Computed values

compound & space group & system & method & remark & result & experiment \\
\hline
MgZn₂S₂Se & Cm & neutral sulfur on the selenium site, 36 atoms/cell & DFT-r2SCAN & - & average outward relaxation of the first-neighbor shell around the defect -0.088 Å; largest host-atom relaxation distance 0.099 Å & - \\
MoCoNi₂ & Cmcm & - & MACE-MPA-0 (machine-learned potential) & without LO-TO splitting & ω_max(Γ) 240 cm-1 & - \\
Ba₄SbBr₅ & C2/m & - & DFT-PBEsol & - & incompressibility 22 GPa & - \\
MnAl₆ & Cmcm & lithium-for-aluminum substitution (site 1 of 3), sublattice concentration 1/24 & optB86b-vdW & - & DOS within ~0.4 eV of EF 0.420 states/eV per atom & - \\
Ni4SnGeS8 & F-43m & - & DFT-HSE06 & - & DOS within ~0.4 eV of EF 0.581 states/eV per atom; enthalpy of mixing ΔH_mix from the Fd3̄m end members Ni₂GeS₄ and Ni₂SnS₄ 5.673 meV atom⁻¹ & - \\
MgNiO₃ & R3̄ & neutral oxygen vacancy, 40-atom cell, chemical potentials of the pure elements & DFT-PBEsol & - & E_f 2.52 eV & - \\
CdZn3Se2Te2 & R3m & neutral Te-on-Cd antisite, 32-atom cell, from the pure elements & DFT-r2SCAN & - & E_f 3.04 eV & - \\
ilmenite-type zinc metatitanate & R3̄ & silicon-for-oxygen substitution, sublattice concentration 1/24 & DFT-HSE06 & doubtful: the cells may differ in a second way, such as a distortion that only some of them made, so their differences needn't come from the stated change & cell length a 5.232 Å; unit-cell edge length c 14.92 Å; mean dopant–neighbour distance over the 4 closest atoms 2.262 Å; atomic volume change ΔΩ/Ω0 9.582 % & - \\
NiSiP2 & P-4m2 & neutral Ni vacancy, 32-atom cell & r2SCAN+rVV10 & - & DOS within ~0.4 eV of EF 0.398 states/eV per atom & - \\
BaRhPd₂Ga₄ & R3̄m & (112̄0) slab, film 4.2 angstroms in thickness & DFT-HSE06 & - & theoretical band gap 0.00 eV & - \\
rhombohedral Bi2Te3 & R-3m & - & DFT-HSE06 & - & theoretical largest Eg near the Fermi energy 0.865 eV; theoretical energy gap between occupied and unoccupied states 0.865 eV & band gap 0.15 eV (300 K) \\
BaAu₃Ge & C2/m & nickel-for-gold substitution (4-fold site), sublattice concentration 1/18 & r2SCAN+rVV10 & - & energy of substitution 0.56 eV & - \\
kotulskite (palladium monotelluride) & P6₃/mmc & chlorine-for-tellurium substitution, sublattice concentration 1/24 & MS0 & doubtful & DOS within ~0.4 eV of EF 0.429 states/eV per atom & - \\
Ca3In4Ge2 & P31m & Pb substituting for In (12-fold site), 1 in 12 & rev-vdW-DF2 & doubtful: it includes the strain energy of another functional's geometry & energy of substitution 0.41 eV & - \\
YB₂C₂ & P4/mbm & neutral boron vacancy, 40-atom cell, chemical potentials of the pure elements & DFT-r2SCAN & - & E_f 2.63 eV & - \\
La₃CSb & P6₃/mmc & lead-for-antimony substitution, sublattice concentration 1/6 & DFT-r2SCAN & - & cell length a 7.111 Å; unit-cell edge length c 6.263 Å; mean dopant–neighbour distance over the 12 closest atoms 3.664 Å; atomic volume change ΔΩ/Ω0 0.634 % & - \\
Ba₂GeNAs & P2₁/m & - & HSE12 & - & theoretical minimum direct band gap 0.916 eV & - \\
K₂CuNbSe₄ & Fddd & - & DFT-r2SCAN & - & V/N 29.5 Å³ per atom & - \\
Cs₂GeCl₅I & I4mm & - & rSCAN & doubtful: it includes the strain energy of another functional's geometry & formation energy per atom -1.53 eV atom⁻¹ & - \\
Hf5NbFe4 & P4/mmm & (101) surface, 6.1 Å film & PET-OMat-S (machine-learned potential) & - & surface energy per unit area 2.29 J/m2 & - \\
Pt7Cu5 & C2/m & (010) surface, 12.1 Å film & HSEsol & doubtful: it includes the strain energy of another functional's geometry & surface energy per unit area 2.31 J/m2 & - \\
V₂B₃ & Cmcm & - & PET-MAD-S 1.6 (machine-learned potential) & - & V/N 8.2 Å³ per atom & volume 8.41 Å³/atom (diffraction) \\
Nb₃Co₈Al & P3m1 & neutral niobium vacancy (next to 12 Co and 4 Nb), 36 atoms/cell & DFT-r2SCAN & - & average outward relaxation of the first-neighbor shell around the defect -0.046 Å; largest host-atom relaxation distance 0.197 Å & - \\
ordered Hg₀.₅Zn₀.₅Se₀.₅Te₀.₅ & P3m1 & - & MS1 & doubtful: it includes the strain energy of another functional's geometry & formation energy per atom -0.33 eV atom⁻¹ & - \\
GdSbO₄ & P2/c & - & DFT-HSE06 & - & V/N 13.0 Å³ per atom & - \\
Ag2TeI4 & I4/m & S substituting for Te, 1 in 4 & DFT-HSE06 & - & theoretical largest Eg near the Fermi energy 2.327 eV; theoretical energy gap between occupied and unoccupied states 2.327 eV & - \\
La2Au3ZnGa4 & P-4m2 & neutral La-on-Au antisite (4-fold site), 30-atom cell & DFT-r2SCAN & - & DOS within ~0.4 eV of EF 0.421 states/eV per atom & - \\
Fe₂PtAl₃ & P4/mmm & - & DFT-PBEsol & - & formation energy per atom -0.60 eV atom⁻¹ & - \\
ordered GaAs₀.₅Sb₀.₅ & P1 & neutral antimony vacancy (site 1 of 2), 32 atoms/cell & DFT-r2SCAN & - & average outward relaxation of the first-neighbor shell around the defect -0.269 Å; largest host-atom relaxation distance 0.668 Å & - \\
ordered Hf₀.₅Zr₀.₂₅Ti₀.₂₅O₂ & P4̄2m & - & DD-r2SCANH & - & theoretical largest Eg near the Fermi energy 5.728 eV; theoretical energy gap between occupied and unoccupied states 5.728 eV & - \\
D019 Ti₃Sn & P6₃/mmc & (101̄0) slab, film 10.1 angstroms in thickness & BEEF-vdW & doubtful: it includes the strain energy of another functional's geometry & surface energy per unit area 1.59 J/m2 & - \\
ThOsSi₃ & I4mm & (100) slab, film 12.6 angstroms in thickness & r2SCAN+rVV10 & doubtful: it includes the strain energy of another functional's geometry & surface energy per unit area 1.82 J/m2 & - \\